Within PBEsol, Co4Rh (Immm) is found to have a lattice parameter along the a axis of 2.536 Å, a lattice parameter b of 3.487 Å, a unit-cell parameter c of 12.62 Å, a density of 10.08 g cm⁻³, a mean distance to the closest neighbouring atom of 2.417 Å and a minimum nearest-neighbour distance of 2.388 Å.
When bulk GeO2 (rutile, P42/mnm) is measured, the band gap is 4.68 eV (10 K, optical absorption). Within PBE0@PBE, the rutile germanium dioxide (001) surface (P4_2/mnm) (7.2 Å film) is found to have a calculated bandgap energy of 3.06 eV.
Within PET-OMat-S (machine-learned potential), neutral antisite gallium on the indium sublattice (GaIn) (site 2 of 2) in GaIn2ScO6 (R3) (40-atom cell, from the pure elements) is found to have an E_f of -0.26 eV.
An arsenic-for-carbon substitution (AsC) in BaNCSCl (P2_1/m) (25% As) was studied in HSE06@PBE, where its calculated energy gap between occupied and unoccupied states equals 1.690 eV, its net μ_spin per cell equals 1 μB and its highest spin magnetic moment among all atomic sites equals 0.196 μB.